Crystal & Symmetry & Functional & Theoretical band gap [eV] & measured \\
\hline
Ti3Fe9Si4 & P4/mmm & r2SCAN & 0.00 & - \\
As$_{2}$CdO$_{6}$ & P$\bar{3}$1m, trigonal & r2SCAN+rVV10 & 3.08 & - \\
F$_{2}$Pb & I4/mmm, tetragonal & PBE & 3.21 & F2Pb (phase not stated): band gap 5.8 eV (300 K) \\
Bi$_{2}$S$_{7}$Se$_{5}$Y$_{6}$ & Pm, monoclinic & HSE06 & 2.24 & - \\
BaCu$_{2}$Se$_{2}$ & I4/mmm, tetragonal & r2SCAN & 0.70 & BaCu2Se2 (Pnma): optical gap 1.8 eV (roughly, at room temperature, by optical transmission and diffuse reflectance, on a polycrystal) \\
Cu$_{2}$HfHgTe$_{4}$ & P$\bar{4}$2m, tetragonal & HSEsol & 1.52 & - \\
P2I7O6Cl5 & P1 & HSE06 & 2.45 & - \\
LaN$_{3}$W & Pna2$_{1}$, orthorhombic & GW (G₀W₀@r2SCAN) & 1.40 & LaN3W (R3c): band gap 1.2 eV (powder) \\
BiCdF$_{6}$ & R$\bar{3}$, rhombohedral & r2SCAN & 0.00 & - \\
AsCaLi & Pnma, orthorhombic & HSE06 & 1.83 & - \\
OSr & P6$_{3}$/mmc, hexagonal & HSE06 & 4.68 & OSr (rock-salt, Fm-3m): band gap 5.9 eV \\
Ba$_{2}$O$_{6}$SnTi & Fm$\bar{3}$m, cubic & HSEsol & 4.80 & - \\
ordered RbI$_{0.75}$Br$_{0.25}$ & R$\bar{3}$m, rhombohedral & r2SCAN+rVV10 & 4.36 & - \\
KNaSe & P$\bar{6}$2m, hexagonal & HSE06 & 2.70 & - \\
IO$_{4}$Ta$_{2}$Te & Cm, monoclinic & r2SCAN & 0.50 & - \\
Cs5V2As4 & I222 & HSE06 & 0.77 & - \\